Computed values

TlCr5Se8 [C2/m] was studied in revPBE, where its E_f equals -0.52 eV atom⁻¹.

delafossite CoPdO2 [R-3m] was studied in AM05, where its V/N equals 10.1 Å3/atom.

Cs3Cu2I5 [Pnma] was studied in PBE, where its E_f equals -1.02 eV atom⁻¹.

When Cu2MgSiS4 (Pmn21) is measured, the optical gap is 3.2 eV (at an unstated temperature, by diffuse reflectance). Within LC-ωPBE, Cu2MgSiS4 [Pmn2_1] (structure relaxed at the r²SCAN level) is found to have a theoretical smallest direct band-gap energy Eg,dir of 8.06 eV.